First-principles data

Compound; Symmetry; System; experimental value; Theory; Remark; Result
CuBC₄N₄; P4̄3m, no. 215; point defect Zn_N, sublattice concentration 1/16; -; LDA+U; doubtful; theoretical largest spacing between adjacent energy levels near the Fermi level 1.105 eV
InFeB₂O₆; R3̄, no. 148; point defect Hg_In, sublattice concentration 1/7; -; r²SCAN; not the ground state; "theoretical largest spacing between adjacent energy levels near the Fermi level 1.349 eV; theoretical gap between the highest occupied and lowest unoccupied levels 0.000 eV"
CsO₄Br; I4₁/amd, no. 141; -; -; HSE06; -; "theoretical largest spacing between adjacent energy levels near the Fermi level 5.835 eV; theoretical gap between the highest occupied and lowest unoccupied levels 5.835 eV"
SnSi4; I-4m2; Ga substituting for Si (site 5 of 5), 1 in 40; -; HSE06; -; "theoretical largest spacing between adjacent energy levels near the Fermi level 0.668 eV; theoretical gap between the highest occupied and lowest unoccupied levels 0.000 eV"
strontium zinc oxide (Sr₂ZnO₃); Immm, no. 71; point defect P_O (next to 1 Zn), sublattice concentration 1/15; -; r2SCAN+D4; doubtful; theoretical largest spacing between adjacent energy levels near the Fermi level 0.765 eV
magnesium hafnium tin oxide (Mg₄HfSnO₈); F4̄3m, no. 216; point defect In_Sn, sublattice concentration 1/4; -; r2SCAN+D3(BJ); -; "theoretical largest spacing between adjacent energy levels near the Fermi level 3.395 eV; theoretical gap between the highest occupied and lowest unoccupied levels 0.000 eV"
seligmannite (CuPbAsS₃); -; point defect As_S[0] (site 4 of 4), supercell size: 24 atoms; undoped CuPbAsS3 (Pmn21): band gap 1.33 eV (295 K); HSE06; -; "theoretical largest spacing between adjacent energy levels near the Fermi level 0.833 eV; theoretical gap between the highest occupied and lowest unoccupied levels 0.477 eV; total spin moment per cell 1 μ_B; highest spin moment of any atom 0.257 μ_B"
alpha-MoO₃; -; point defect Mn_Mo, dopant: Mn, 25%; undoped MoO3 (orthorhombic layered, Pnma): band gap 3.0 eV; LDA+U; -; "theoretical largest spacing between adjacent energy levels near the Fermi level 0.367 eV; theoretical gap between the highest occupied and lowest unoccupied levels 0.222 eV"
trirutile MgBi₂O₆; -; point defect S_O (site 1 of 2), sublattice concentration 1/24; MgBi2O6 (P42/mnm): band gap 1.8 eV (approximate, n-type conducting); HSE06; -; "theoretical largest spacing between adjacent energy levels near the Fermi level 0.489 eV; theoretical gap between the highest occupied and lowest unoccupied levels 0.489 eV"
magnesium cadmium zinc oxide (MgCdZnO₃); P4̄m2, no. 115; point defect V_O[0] (next to 2 Cd and 2 Zn), supercell size: 48 atoms; -; r2SCAN+D3(BJ); -; "theoretical largest spacing between adjacent energy levels near the Fermi level 1.175 eV; theoretical gap between the highest occupied and lowest unoccupied levels 1.175 eV"
ordered AlP₀.₅As₀.₅; C2, no. 5; point defect As_Al[0] (next to 1 As and 3 P), supercell size: 36 atoms; -; HSE06; -; "theoretical largest spacing between adjacent energy levels near the Fermi level 0.598 eV; theoretical gap between the highest occupied and lowest unoccupied levels 0.231 eV"
zinc indium aluminum oxide (Zn₂In₃AlO₈); R3̄m, no. 166; point defect V_O[0] (next to 3 In and 1 Zn), supercell size: 28 atoms; -; HISS; -; "theoretical largest spacing between adjacent energy levels near the Fermi level 2.224 eV; theoretical gap between the highest occupied and lowest unoccupied levels 2.224 eV"